Computed values

NaZnF3 [Pm-3m, No. 221] by PBE => mean clamped-ion dielectric constant 2.217, n_avg (long-wavelength limit, mean over directions) 1.489, optical birefringence (extraordinary minus ordinary) 0.000; vs lab value: NaZnF3 (Pnma): refractive index 1.44 (powder, at 589 nm, grain immersion in white light)
Ga2AlAsSb2 [C2, No. 5] by PBE (remark: doubtful: it relaxed to a cell whose proportions differ from the given one's by over 8%) => computed energy of the lowest unoccupied state relative to the highest occupied state 0.035 eV
CdZn [P-6m2], (11-20) surface, 8.7 Å film by PW91 (remark: doubtful: it includes the strain energy of another functional's geometry) => surface energy per unit area 0.41 J m-2
LaAgAl3 [I4mm, No. 107] by PBE => length of lattice vector a 4.373 Å, c 11.14 Å, density 5.110 g cm⁻³, mean distance to the closest neighbouring atom 2.715 Å, shortest nearest-neighbor distance 2.551 Å
GaAlNAs [P3m1], (11-20) surface, 3.6 Å film by PET-OMAD-S (machine-learned potential) => surface energy per unit area 0.20 J m-2
In2CO [R3m, No. 160] by r²SCAN => D(E) averaged from about 0.2 eV below to about 0.2 eV above E_F 0.190 states/eV per atom
Si3Ge [P-4m2, No. 115] by PBE => computed largest energy gap near the Fermi level 0.388 eV, computed energy of the lowest unoccupied state relative to the highest occupied state 0.388 eV
rock-salt ZrC [Fm-3m] by PET-OMat-S (machine-learned potential) => volume 13.1 A^3/atom; vs lab value: volume 12.98 Å³/atom (298 K, diffraction)
Cd2HgZn3Te6 [P3m1, No. 156], neutral Te on the Zn site (site 1 of 3), 36-atom supercell by PBEsol => average outward breathing displacement of the defect's nearest neighbours 0.326 Å, maximum host-atom displacement 0.407 Å
(110)-oriented B2 CoAl surface [Pm-3m, No. 221], 14.1 Å thick film by MEAM (force field) => surface energy per unit area 1.77 J m-2
InBr3 [C2/m, No. 12], 2D sheet, 1L by PBE+D3(BJ) (remark: doubtful) => harmonic average of the effective mass of holes over crystal directions 0.957 m_e
Hf2S2TeSe [P3m1, No. 156], neutral S-site vacancy (site 4 of 4), 36-atom supercell, referenced to the pure elements by optB88-vdW (remark: doubtful: it includes the strain energy of another functional's geometry) => formation energy E_f 4.70 eV
MgSn2O3 [P21/m, No. 11] by PBE0@PBE => computed lowest direct bandgap 2.535 eV
TiCrSb2 [P-3m1, No. 164] by PET-OMat-S (machine-learned potential) => c44 82.78 GPa, Voigt-Reuss-Hill Poisson ratio ν_VRH 0.273, polycrystalline longitudinal elastic wave velocity v_l 4.445 km/s, aggregate shear-wave velocity V_S 2.482 km/s, θ_D from elastic constants 296.9 K
InGaAlN3 [P3m1, No. 156] by PBE (remark: doubtful) => harmonic average of the effective mass of holes over crystal directions 0.356 m_e
Hf2GeSiO8 [I-4, No. 82] by MACE-MPA-0 (machine-learned potential) => B_0 223 GPa
Sn3Se2S4 [P-1, No. 2], 2D sheet, 2L by LDA => VBM depth below vacuum 6.52 eV
Bi2Te3 [R-3m, No. 166], 2D sheet, 2L by r²SCAN => computed lowest direct bandgap 0.785 eV; vs lab value: bulk Bi2Te3 (R-3m): smallest direct gap 0.18 eV
(001)-oriented scheelite-type YVO4 surface, 8.3 Å thick film by r²SCAN => mean distance to the closest neighbouring atom 1.816 Å, geometric slab thickness excluding atomic radii 7.382 Å, shortest nearest-neighbor distance 1.698 Å
NbW2CrP2 [P4mm, No. 99] by r²SCAN => D(E) averaged from about 0.4 eV below to about 0.4 eV above E_F 0.480 states/eV per atom
WReO6 [Pmma, No. 51], substitutional N impurity at the O site (site 5 of 5), 1 of 24 replaced by PBEsol => substitutional energy 4.10 eV
In2AlPAs2 [Cm], (010) surface, 6.3 Å film by HSE06@PBE => conduction band minimum below the vacuum level 4.38 eV
Ti3CrN4 [P4/mmm, No. 123], neutral Cr-site vacancy, 32-atom supercell, referenced to the pure elements by r²SCAN => formation energy E_f 0.72 eV
CdSn5O6 [Pmm2, No. 25], substitutional N impurity at the O site (site 2 of 4), doped with 8.33% nitrogen by PBE+D3(BJ) => length of lattice vector a 3.815 Å, b lattice parameter 11.52 Å, c 4.702 Å, mean dopant-site bond length (CN = 4) 2.191 Å, lattice volume change on a per-atom basis 0.890 %
(11-20)-oriented Al2AsSb surface [R3m, No. 160], 6.2 Å thick film by PBEsol (remark: doubtful) => WF 5.08 eV
(100)-oriented MgZn4S5 surface [I-4, No. 82], 12.8 Å thick film by PBEsol => mean distance to the closest neighbouring atom 2.258 Å, geometric slab thickness excluding atomic radii 12.61 Å, shortest nearest-neighbor distance 2.124 Å
zinc-blende CdSe by PBE => modulus of rigidity (Hill average) 14.03 GPa, Young's modulus E in the Hill approximation 38.14 GPa, c11 56.12 GPa, c12 39.79 GPa, c44 20.15 GPa, Voigt-Reuss-Hill Poisson ratio ν_VRH 0.359; vs lab value: CdSe (F-43m): Young's modulus 53 GPa (film, on GaSb (211)B substrate, nanoindentation); CdSe (P63mc): shear modulus 15 GPa (polycrystal, 298 K), Poisson's ratio 0.37
ScNbB2 [Pmc21, No. 26], neutral Sc on the Nb site, 32-atom supercell, referenced to the pure elements by LDA (remark: doubtful: it includes the strain energy of another functional's geometry) => formation energy E_f 0.27 eV
CdCl2, substitutional Se impurity at the Cl site in a sheet, 1 of 24 replaced by LDA => M_tot per cell 1 μB, maximum local spin moment 0.718 μB
(010)-oriented PdNiGeSi surface [P21/m, No. 11], 5.1 Å thick film by r²SCAN (remark: doubtful) => D(E) averaged from about 0.2 eV below to about 0.2 eV above E_F 0.389 states/eV per atom
(001)-oriented rutile-type RuO2 surface, 6.2 Å thick film by PBE => WF 4.52 eV; vs lab value: RuO2 (tetragonal, P42/mnm): work function 5.2 eV
Li2HCl [R-3m, No. 166] by MACE-MPA-0 (machine-learned potential) => volume 13.3 A^3/atom